DFT results

We ran DFT-r2SCAN on CaB4O7 (space group Cmcm) (biaxially strained by +3.6% in the (001) plane) and found that its cell volume per atom is 8.7 Å3/atom.

When CdNiF6 (space group R-3) (ε_[0001] = -2%, uniaxial) is calculated with PET-OMat-S (machine-learned potential), the cell volume per atom is 13.2 Å3/atom.

We ran rigid-ion Morse (force field) on Zn2MgO3 (space group I-4m2) (biaxially strained by +1% in the (110) plane) and found that its cell volume per atom is 11.8 Å3/atom.

When V5S8 (space group C2/m) is calculated with DFT-PBEsol, the cell volume per atom is 15.6 Å3/atom.

We ran HSE06+D3(BJ) on C16H6Cl2N4 (space group P21/c) and found that its cell volume per atom is 11.4 Å3/atom. Experimentally, it has a volume of 11.69 Å³/atom (296 K, diffraction).

We ran DFT-PBEsol on Ti2WVC4 (space group R-3m) and found that its cell volume per atom is 9.7 Å3/atom.

We ran DFT-PBEsol on Ag2YSi2 (space group I4/mmm) and found that its cell volume per atom is 17.8 Å3/atom.

When YTi3N4 (space group P63/mmc) is calculated with DFT-PBEsol, the cell volume per atom is 10.3 Å3/atom.

We ran PET-OMat-S (machine-learned potential) on HfNb2P (space group Cmcm) (+3% biaxial strain in the (001) plane) and found that its cell volume per atom is 18.2 Å3/atom.

When CoFeO4 (space group Imm2) is calculated with DFT-HSE06 (remark: doubtful), the cell volume per atom is 8.5 Å3/atom.

When InYCl6 (space group C2/c) is calculated with r2SCAN+rVV10, the cell volume per atom is 28.0 Å3/atom.

When Ruddlesden–Popper V2Sr3O7 (P = 1.5 GPa) is calculated with DFT-r2SCAN, the cell volume per atom is 12.3 Å3/atom.